First-principles data

PET-OMat-S (machine-learned potential) gives a neutral In vacancy (site 1 of 2) in InGaP2 in P3m1 (32-atom cell, from the pure elements) an E_f of 3.7 eV.

r2SCAN gives a neutral S interstitial in LiSbS3 in R3c (30-atom cell, from the pure elements) (remark: doubtful: it includes the strain energy of another functional's geometry) an E_f of 0.7 eV.

When Pd (Fm-3m) is measured, the vacancy formation energy is 1.85 eV (by positron annihilation). EAM (force field) predicts that a neutral vacancy (V_Pd) in Pd in #225 (27-atom cell, from the pure elements) has an E_f of 1.5 eV.

PBE predicts that a neutral C-on-Si antisite (site 2 of 6) in GeSi6C6Sn in Cm (42-atom cell, from the pure elements) has an E_f of 2.3 eV.